Simulation summary

- Sb2OTe2, sheet, +1.5% biaxial strain in its plane: HSE06@PBE calculated band gap E$_g$ 1.6 eV
- W$_3$TiS$_6$Se$_2$ (P3m1): r²SCAN (remark: doubtful: it includes the strain energy of another functional's geometry) E$_{form}$ -0.9 eV per atom
- LaCuOS (P4/nmm), uniaxial strain ∥ [110]: +1.5%: GGA-PBEsol ΔE vs. the undeformed cell 1.309 meV atom⁻¹, stress along the uniaxial loading direction (positive for tension) 1.764 GPa
- NbCrAlC (P-6m2), +1.6% isotropic strain within the (11-20) plane: optB88-vdW DOS near E$_F$ (about ±0.2 eV) 0.735 states/eV per atom, ΔE vs. the undeformed cell 7.027 meV atom⁻¹, avg. in-plane stress (+ = tension) 5.284 GPa
- Sn2HfGeSi2N8 (Pm), +0.8% biaxial strain in the (001) plane: LDA longest Ge–neighbour distance in the first coordination sphere 1.908 Å, ε$_{zz}$ (z normal to the (001) plane) -0.627 %
- brookite (TiO$_2$): PBEsol0 calculated band gap E$_g$ 4.5 eV [expt.: band gap = 3.0 eV (brookite)]
- HfTiNi$_2$Si$_4$ (Pm), uniaxial strain ∥ [100]: +1%: GGA-PBE atomic volume 14 Å³/atom
- ZnSiN$_2$ (P-6m2): PBE+D3(BJ) atomic volume 12 Å³/atom
- trigonal Te (P3$_1$21), +2% isotropic strain within the (0001) plane: HSE (remark: doubtful: the step to a band edge, which was taken from another method's bands, may not hold here) calculated band gap E$_g$ 0.4 eV [expt.: unstrained Te (P3121): band gap = 0.34 eV (300 K)]
- Ge$_3$Si$_3$N$_8$ (Imm2): MACE-MPA-0 (machine-learned potential) E$_{form}$ -0.5 eV per atom
- InAlO$_3$ (P6$_3$/mmc), +0.75% isotropic strain within the (0001) plane: LAK CBM effective mass 0.29 m_0
- Cu$_3$PAs (Pmm2): GGA-PBEsol atomic volume 16 Å³/atom
- fluorite-type SiO$_2$: GGA-PBEsol atomic volume 8 Å³/atom [expt.: SiO2 (P3121): volume = 12.62 Å³/atom (diffraction)]
- Mg2SnSiN4 (I-4): GW (G₀W₀@PBE) calculated minimum direct band gap 3.745 eV
- MgZnO$_2$ (P4/mmm): PBE+D3 atomic volume 10 Å³/atom
- Na$_2$TaNbO$_6$ (R3): PW91 CBM effective mass 0.64 m_0
- Cd$_2$Sn$_2$S$_3$Te (Pmmm), at 3 GPa: WC DOS near E$_F$ (about ±0.2 eV) 0.193 states/eV per atom
- LaY$_2$LuO$_6$ (Cm), (100) plane strained biaxially by +1.5%, remaining dimensions unchanged: MACE-MPA-0 (machine-learned potential) ΔE vs. the undeformed cell 6.617 meV atom⁻¹, avg. in-plane stress (+ = tension) 4.676 GPa
- MnPtO$_3$ (R-3): r²SCAN maximum spin magnetic moment on a single atom 4.450 μ_B
- CrPtTe$_4$ (P2/m), at 4 GPa: GGA-PBE DOS near E$_F$ (about ±0.2 eV) 0.341 states/eV per atom, spin polarisation of the electronic states near the Fermi level 9.11 %, maximum spin magnetic moment on a single atom 3.292 μ_B
- Ga2Al2SnO8 (C2/m), +1% biaxial strain in the (100) plane: GGA-PBEsol ΔE vs. the undeformed cell 2.195 meV atom⁻¹, avg. in-plane stress (+ = tension) 3.129 GPa
- Ba2TiSnO6 (Fm-3m), -0.8% biaxial strain in the (001) plane: PBE0 calculated band gap E$_g$ 5.4 eV
- InAlTe$_3$ (P6$_3$/mmc): SevenNet-0 (machine-learned potential) atomic volume 32 Å³/atom
- Mn$_4$FeNi$_5$ (P4/mmm): PET-OMat-S (machine-learned potential) atomic volume 12 Å³/atom
- Sn$_3$S$_2$Se$_4$ (P-3m1): r2SCAN+D3(BJ)+SOC (remark: doubtful: it includes the strain energy of another functional's geometry) E$_{form}$ -0.5 eV per atom
- TaSbS$_5$ (I4mm): GGA-PBE E$_{form}$ 0.0 eV per atom
- Ag$_3$SnP$_7$ (P2$_1$/m): GLLB-SC m$_h$* (harmonic average over directions) 0.600 m_0
- CdI2-type HfS$_2$, -1.2% isotropic strain within the (0001) plane: PBE+D3(BJ) static dielectric constant 31 [expt.: unstrained HfS2 (CdI2 type, P-3m1): static permittivity = 23.1 (in the basal plane, 298 K, infrared reflectance)]
- VWC$_2$ (Pmm2), -3% isotropic strain within the (001) plane: MACE-MPA-0 (machine-learned potential) ΔE vs. the undeformed cell 43.95 meV atom⁻¹, avg. in-plane stress (+ = tension) -24.76 GPa
- YbMg2SbBi (P3m1), -1.5% uniaxial strain along [0001]: SCAN (remark: 4f levels left out) calculated band gap E$_g$ 0.6 eV
- Pb$_2$STe (P4/nmm), at 4.5 GPa: r²SCAN a-axis length 4.334 Å, cell length c 12.18 Å, volumetric mass density 8.335 g/cm3, ⟨d$_{NN}$⟩ 2.929 Å, distance from sulfur to the closest atom in its first coordination shell 2.876 Å, longest S–neighbour distance in the first coordination sphere 3.064 Å
- K2SeBr6 (Fm-3m), +1% uniaxial strain along [111]: r²SCAN ΔE vs. the undeformed cell 0.203 meV atom⁻¹, stress along the uniaxial loading direction (positive for tension) 0.230 GPa